Calculated properties

VCr3C4 (Pmmm) by DFT (PBE) -> lattice constant a 2.905 Å, lattice constant b 4.110 Å, lattice constant c 5.790 Å, density 6.125 g/cm³, mean distance to the nearest neighbour 2.043 Å
lead zirconium oxide (#87) by r2SCAN meta-GGA -> hole mass (harmonic mean over directions) 1.129 m_e
SnGeSeTe, 2D form, uniaxially strained in-plane by -0.8%, normal to a shortest lattice vector by DFT (PBE) (remark: doubtful) -> ionization potential 3.88 eV
Hf3CrCo5Ni3 (R3m) by DFT (PBE) -> largest spin moment on one atom 2.960 μB
NiPtScSi2 (#107) by MACE-MPA-0 (machine-learned potential) -> bulk modulus 136 GPa
SbB3N4 (#44) by PBE+D3(BJ) -> density 3.341 g/cm³, mean distance to the nearest neighbour 1.480 Å, lattice constant a 2.637 Å, lattice constant b 12.88 Å, lattice constant c 6.151 Å, mean distance from the Sb site to its 3 nearest neighbours 2.235 Å
CsGeFI2 (#6) by DFT (PBEsol) -> volume 36.5 Å³/atom
Sn6GePb9 (#160) by RPBE -> volume 42.0 Å³/atom
Mo3WHf2N6 (#156) by r2SCAN meta-GGA -> volume 10.6 Å³/atom
Sr3P4 (#43) by r2SCAN meta-GGA (remark: doubtful) -> hole mass (harmonic mean over directions) 1.266 m_e
In3PAs2 (#156), +3% isotropic strain within the (0001) plane by RPBE -> energy relative to the unstrained cell 16.10 meV/atom, mean in-plane stress, positive in tension 2.734 GPa
sapphire (aluminium oxide), -1.2% isotropic strain within the (0001) plane by HSE06@PBE -> theoretical band gap 7.95 eV [experiment: unstrained Al2O3 (sapphire, R-3c): band gap 9.0 eV (300 K)]
BiNbK2O6 (#225) by SevenNet-l3i5 (machine-learned potential) -> volume 14.3 Å³/atom
CdMgPI (#156), -1% isotropic strain within the (0001) plane by PET-OMAD-S+D3(BJ) (machine-learned potential) -> lowest optical phonon at the zone centre (negative if imaginary) 26.97 cm⁻¹
monoclinic barium bismuth oxide (#12), -2.4% isotropic strain within the (010) plane by MACE-MPA-0 (machine-learned potential) -> energy relative to the unstrained cell 12.98 meV/atom, mean in-plane stress, positive in tension -5.205 GPa
ScInO3 (R3c), at 12 GPa by DFT (PBEsol) -> theoretical smallest direct gap 3.148 eV
elemental selenium (#152), -1.5% isotropic strain within the (0001) plane by PBE+D3 -> volume 25.0 Å³/atom [experiment: unstrained Se (P3221): volume 27.10 Å³/atom (diffraction)]
In3PAsSb (#8), +2.4% isotropic strain within the (100) plane by DFT (PBEsol) -> volume 29.9 Å³/atom
SnGe4STe4 (R3m), +1% uniaxial strain along [11-20] by rev-vdW-DF2 -> mean transverse strain -0.321 %
Ni3PtRu3Ge4 (#156) by MACE-MPA-0 (machine-learned potential) -> bulk modulus 195 GPa
GeSi7C7Sn (#156) by DFT (PBEsol) -> volume 11.9 Å³/atom
Mn3PO7 (#160) by DFT (PBEsol) -> lowest optical phonon at the zone centre (negative if imaginary) -63.84 cm⁻¹
CoRhFe2 (#63), +1.5% isotropic strain within the (001) plane by DFT (PBE) -> volume 12.8 Å³/atom
LuNaSe2 (#166) by optB88-vdW -> theoretical band gap 1.88 eV